Calculated properties

MnPtF6 in R-3, +3% uniaxial strain along [11-20] / GGA-PBEsol / volume per atom 14.2 Å³ per atom; vs measured: unstrained MnPtF6 (R-3): volume 13.30 Å³/atom (diffraction)
CdBeGe2As4 in I-4 / r²SCAN / volume per atom 22.4 Å³ per atom
CaLaAuZn in F-43m / r²SCAN / volume per atom 25.2 Å³ per atom
RhAl in I41/amd / GGA-PBEsol / volume per atom 13.6 Å³ per atom
Cd3HgS2Te2 in P3m1 / LDA / volume per atom 28.6 Å³ per atom
PtLa2Te in R-3m / PET-OMat-S (machine-learned potential) / volume per atom 31.4 Å³ per atom
Mn2N in P63/mmc, +2.4% biaxial strain in the (0001) plane / HSE / volume per atom 8.8 Å³ per atom
ZnN6 in P21/c, +1% biaxial strain in the (100) plane / r2SCAN+D3(BJ) / volume per atom 13.6 Å³ per atom
Ca4CsP2As in P4/mmm / r²SCAN / volume per atom 35.2 Å³ per atom
Au2TiHf in P4mm / GGA-PBEsol / volume per atom 17.6 Å³ per atom
Au2Ag2SeS in Pm / HSE / volume per atom 26.0 Å³ per atom
half-Heusler AlLiGe / HSE12s / volume per atom 17.8 Å³ per atom; vs measured: volume 17.81 Å³/atom (293 K, diffraction)
Ga2In2AlN5 in R-3m / MACE-MPA-0 (machine-learned potential) / volume per atom 10.8 Å³ per atom
K2SeS in P63mc, +1.5% biaxial strain in the (0001) plane / LDA / volume per atom 29.2 Å³ per atom
SnZnHfSc in P4mm / PET-OMat-S (machine-learned potential) / volume per atom 20.3 Å³ per atom
CsCN in Pmmn / PET-MAD-S 1.6+D3(BJ) (machine-learned potential) / volume per atom 30.3 Å³ per atom